Calculated properties

Li₂PtO₃ (lithium platinate) (C2/m, monoclinic), uniaxially strained by +2.25% along [100] by GGA-PBEsol (remark: without LO-TO splitting) -> highest-frequency Γ mode without LO–TO splitting 593 cm-1
Mo₂N (dimolybdenum nitride) (P3̄1m, trigonal), using the V₂N cell parameters by PET-OMat-S (machine-learned potential) (remark: without LO-TO splitting) -> highest-frequency Γ mode without LO–TO splitting 775 cm-1
SnCdSe2 (P63mc), on the lattice of SnZnSe2 by r2SCAN+rVV10 (remark: without LO-TO splitting) -> highest-frequency Γ mode without LO–TO splitting 250 cm-1
TiNiSi4 (R-3m), -0.75% uniaxial strain along [11-20] by PET-OMat-S (machine-learned potential) (remark: without LO-TO splitting) -> highest-frequency Γ mode without LO–TO splitting 395 cm-1
Ta₂O₅ (ditantalum pentoxide) (Pmmn, orthorhombic), using the V₂O₅ cell parameters by HSE06+D3(BJ) (remark: without LO-TO splitting) -> highest-frequency Γ mode without LO–TO splitting 1111 cm-1
Na4CuNCl2 (Immm) by GGA-PBEsol (remark: without LO-TO splitting) -> highest-frequency Γ mode without LO–TO splitting 725 cm-1
1T-HfSe2 (P-3m1), -2.4% uniaxial strain along [11-20], other dimensions held by r2SCAN+D3(BJ) (remark: without LO-TO splitting) -> highest-frequency Γ mode without LO–TO splitting 229 cm-1
LuScB₂O₆ (R3̄, rhombohedral), uniaxially strained by +0.5% along [0001] by HSE (remark: without LO-TO splitting) -> highest-frequency Γ mode without LO–TO splitting 1266 cm-1
Cd₂Zn₂S₃Se (Cmm2, orthorhombic), uniaxially strained by +1.2% along [010] by r²SCAN (remark: without LO-TO splitting) -> highest-frequency Γ mode without LO–TO splitting 293 cm-1
BiSbTe₃ (P2/m, monoclinic), 1 GPa by r2SCAN+D3(BJ) (remark: without LO-TO splitting) -> highest-frequency Γ mode without LO–TO splitting 164 cm-1 [expt.: BiSbTe3 (alloy, R-3m) at ambient pressure: highest zone-centre phonon 155.5 cm⁻¹ (Raman)]
Ga₄GeSb₂Se (I4̄2m, tetragonal) by GGA-PBEsol (remark: without LO-TO splitting) -> highest-frequency Γ mode without LO–TO splitting 258 cm-1
K2TlTaSe4 (I-42m) by r²SCAN (remark: without LO-TO splitting) -> highest-frequency Γ mode without LO–TO splitting 271 cm-1
Sc₃AuGa₂AlGe₂ (Amm2, orthorhombic) by PET-OMAD-S (machine-learned potential) (remark: without LO-TO splitting) -> highest-frequency Γ mode without LO–TO splitting 318 cm-1
SnSiO4 (P2221) by rigid-ion Morse (force field) (remark: without LO-TO splitting) -> highest-frequency Γ mode without LO–TO splitting 1031 cm-1
ZrNbP₂ (R3m, rhombohedral) by MACE-MPA-0 (machine-learned potential) (remark: without LO-TO splitting) -> highest-frequency Γ mode without LO–TO splitting 306 cm-1
BiBr₃ (bismuth(III) bromide) (C2/m, monoclinic) by r2SCAN+rVV10 (remark: without LO-TO splitting) -> highest-frequency Γ mode without LO–TO splitting 168 cm-1
Sn5Ge4Si (Imm2) by r²SCAN (remark: without LO-TO splitting) -> highest-frequency Γ mode without LO–TO splitting 345 cm-1
HfPb2SiO8 (I-4m2) by PET-OMat-S (machine-learned potential) (remark: without LO-TO splitting) -> highest-frequency Γ mode without LO–TO splitting 897 cm-1
L11 PtAg (R3̄m, rhombohedral) by HSE (remark: without LO-TO splitting) -> highest-frequency Γ mode without LO–TO splitting 178 cm-1
Ca₂AuO₂Br (R3̄m, rhombohedral), -3% equibiaxial strain in (0001) by GGA-PBEsol (remark: without LO-TO splitting) -> highest-frequency Γ mode without LO–TO splitting 606 cm-1
Ba₄N₂HBr (R3̄m, rhombohedral) by GGA-PBEsol (remark: without LO-TO splitting) -> highest-frequency Γ mode without LO–TO splitting 717 cm-1
La₂Pt₂Mg (Immm, orthorhombic) by HSE (remark: without LO-TO splitting) -> highest-frequency Γ mode without LO–TO splitting 258 cm-1
TiGeO4 (Cmmm) by GGA-PBEsol (remark: without LO-TO splitting) -> highest-frequency Γ mode without LO–TO splitting 799 cm-1
Ca2Ni3 (P-3m1) by r²SCAN (remark: without LO-TO splitting) -> highest-frequency Γ mode without LO–TO splitting 290 cm-1
RbAuH₂ (R3̄m, rhombohedral) by PET-MAD-S 1.6 (machine-learned potential) (remark: doubtful: it relaxed to a cell whose proportions differ from the given one's by over 8%; without LO-TO splitting) -> highest-frequency Γ mode without LO–TO splitting 1993 cm-1
Ba2Au2In (Immm) by GGA-PBEsol (remark: without LO-TO splitting) -> highest-frequency Γ mode without LO–TO splitting 106 cm-1
Ge₃P₄ (P4̄3m, cubic) by r²SCAN (remark: without LO-TO splitting) -> highest-frequency Γ mode without LO–TO splitting 371 cm-1
CaSn₂Sb (P4/mmm, tetragonal), -3% equibiaxial strain in (001) by PET-OMat-S (machine-learned potential) (remark: without LO-TO splitting) -> highest-frequency Γ mode without LO–TO splitting 172 cm-1
HfZrTi₂P₂ (I4mm, tetragonal) by GGA-PBEsol (remark: without LO-TO splitting) -> highest-frequency Γ mode without LO–TO splitting 388 cm-1
Be₅Sc (P6/mmm, hexagonal) by GGA-PBEsol (remark: without LO-TO splitting) -> highest-frequency Γ mode without LO–TO splitting 698 cm-1
Ta3Mo2WB6 (C2) by MACE-MPA-0 (machine-learned potential) (remark: without LO-TO splitting) -> highest-frequency Γ mode without LO–TO splitting 633 cm-1
Rb2SeBr4 (I4/mmm), +2% biaxial strain in the (110) plane, other dimensions held by r²SCAN (remark: without LO-TO splitting) -> highest-frequency Γ mode without LO–TO splitting 166 cm-1